Computed values

At the GGA-PBEsol level, scandium monotelluride (space group P6_3mc, #186) shows an E_f of -0.70 eV/atom. At the GW (G0W0 from PBEsol) level, ordered Mg0.5Zn0.5SiO3 (space group R3, #146) shows a theoretical VBM–CBM gap of 7.48 eV. At the GGA-PBEsol level, LiZnP (space group F-43m) shows a theoretical VBM–CBM gap of 1.15 eV. When it is measured, the band gap is 2.04 eV (optical measurement at room temperature). At the r²SCAN level, VMoN2 (space group P-3m1, #164) (remark: without LO-TO splitting) shows a highest-frequency Γ mode without LO–TO splitting of 621 cm^-1. According to GGA-PBE, Ti2NbN3 (space group Immm, #71) (biaxial ε_∥ = -1%, (100) plane) has an atomic volume of 9.9 Å3/atom. According to PET-OMAD-S (machine-learned potential), ordered HfGa0.5Al0.5 (space group Cmmm, #65) (biaxial ε_∥ = +2%, (010) plane) has a ΔE vs. the undeformed cell of 8.574 meV atom⁻¹ and an average in-plane stress (σ_xx + σ_yy)/2 (tensile > 0) of 3.441 GPa. At the GGA-PBEsol level, B2 caesium bromide shows an atomic volume of 38.3 Å3/atom. At the GGA-PBE level, Fe3Rh3AsP2 (space group Pm, #6) shows an atomic volume of 13.0 Å3/atom. At the GFN1-xTB (tight binding) level, Al6P5As (space group C222, #21) (remark: without LO-TO splitting) shows a highest-frequency Γ mode without LO–TO splitting of 404 cm^-1. At the r²SCAN level, thorium disilicide (space group I4/mmm, #139) shows an E_f of -0.24 eV/atom. Experiment gives ThSi2 (I41/amd) a formation enthalpy of -167 kJ/mol (give or take 0.021, by direct synthesis calorimetry). According to GGA-PBEsol, L10 CoPt (space group P4/mmm) has an atomic volume of 12.9 Å3/atom. In experiments on it, the volume is 13.34 Å³/atom (diffraction). At the GGA-PBE level, GeTiO4 (space group P-3m1) (at 2 GPa) shows a lattice constant a of 5.743 Å, a lattice parameter c of 9.589 Å, a mass per unit volume of 2.237 g/cm3, a ⟨d_NN⟩ of 1.768 Å and a Ti-site bond length averaged over the 4 nearest neighbours of 1.797 Å. At the PET-OMAD-S (machine-learned potential) level, ordered Ga0.5Al0.5N (space group P3m1, #156) (biaxial ε_∥ = -2.4%, (0001) plane) (remark: without LO-TO splitting) shows a highest-frequency Γ mode without LO–TO splitting of 710 cm^-1. At the GGA-PBE level, Ba3SiSe (space group Pm-3m, #221) shows a mass per unit volume of 3.709 g/cm3, a ⟨d_NN⟩ of 3.329 Å, a lattice constant a of 6.148 Å and a Se-site bond length averaged over the 6 nearest neighbours of 3.074 Å. According to PBE+D3(BJ), InAl3P2As2 (space group Pm) (+2.4% biaxial strain in the (001) plane) has an atomic volume of 23.6 Å3/atom. According to GGA-PBEsol, ordered Hf0.5Zr0.5O2 (space group P2_1/m, #11) (+0.5% strain applied along the [100] axis) has a distance from Hf to its farthest first-shell neighbor of 2.061 Å and a mean ε_trans of -0.054 %. According to GGA-PBE, SiPbN2F2 (space group Cmmm, #65) (under an applied pressure of 7.5 GPa) has an atomic volume of 12.3 Å3/atom. At the GGA-PBEsol level, HfGeSi (space group F222, #22) shows a near-Fermi-level density of states (DOS, window half-width ≈ 0.2 eV) of 0.315 states/eV per atom. At the HSE level, Ga2TeSe (space group P-6m2) (at 1 GPa) shows a theoretical VBM–CBM gap of 0.92 eV. When GaTe0.5Se0.5 (alloy, monoclinic, C2/m) is measured, the band gap is 1.8 eV (nanostructure, photoluminescence). According to GGA-PBEsol, PNbSb2O10 (space group Pm, #6) has a mass per unit volume of 4.490 g/cm3, a ⟨d_NN⟩ of 1.806 Å, a lattice constant a of 6.581 Å, a unit-cell edge length b of 3.399 Å, a lattice parameter c of 8.945 Å and a lattice parameter β (conventional cell) of 102.8 °. At the rev-vdW-DF2 level, PtSeTe (space group P3m1) (-2.4% biaxial strain in the (10-10) plane) shows a lattice parameter c of 4.924 Å, a mass per unit volume of 10.14 g/cm3, a ⟨d_NN⟩ of 2.608 Å, a minimum first-shell distance around Se of 2.585 Å, a distance from Se to its farthest first-shell neighbor of 2.615 Å and a strain component in the direction normal to (10-10) of 1.797 %. At the PBE0@PBE level, gallium mononitride (biaxial ε_∥ = -2%, (0001) plane) shows a theoretical VBM–CBM gap of 3.98 eV. Measurements on unstrained GaN (2H, P63mc) find a band gap of 3.4 eV. At the PET-OMat-S (machine-learned potential) level, PtIrGeSi (space group P4mm) shows an E_f of -0.40 eV/atom. According to B3LYP, ordered Cd0.5Hg0.5BrI (space group P-4m2, #115) has a theoretical E_g (direct) of 2.455 eV. At the GGA-PBEsol level, TaSnS3Te (space group P3m1, #156) shows a near-Fermi-level density of states (DOS, window half-width ≈ 0.2 eV) of 0.481 states/eV per atom. According to WC, AgGaC (space group F-43m, #216) has a near-Fermi-level density of states (DOS, window half-width ≈ 0.2 eV) of 0.189 states/eV per atom and a Fermi velocity averaged over the Fermi surface of 6.228 10⁵ m/s. At the GGA-PBEsol level, HfGeSi2O8 (space group I-4m2, #119) shows a mass per unit volume of 5.962 g/cm3, a ⟨d_NN⟩ of 1.699 Å, a lattice constant a of 6.360 Å, a lattice parameter c of 5.993 Å and a Ge-site bond length averaged over the 8 nearest neighbours of 2.107 Å. At the HSE06@PBE level, lanthanum orthotantalate (space group I-4m2, #119) (+1% strain applied along the [110] axis) shows a theoretical VBM–CBM gap of 4.16 eV. According to GGA-PBEsol, Ga5AlP6 (space group Cm, #8) (biaxial ε_∥ = +4.5%, (001) plane) has a distance from Ga to its farthest first-shell neighbor of 2.423 Å and a strain component in the direction normal to (001) of -3.314 %. At the GGA-PBE level, CdPbS2 (space group P4/mmm, #123) shows a near-Fermi-level density of states (DOS, window half-width ≈ 0.2 eV) of 0.131 states/eV per atom. At the GGA-PBE level, zirconium disilicide (space group Fddd, #70) (same cell size and shape as TaSi2) shows a frequency of the lowest Γ-point optical mode (negative values denote imaginary frequencies) of 178.9 cm^-1. At the PBE0@PBE level, paraelectric SnPS3 (biaxial ε_∥ = -0.75%, (001) plane) shows a theoretical VBM–CBM gap of 3.13 eV.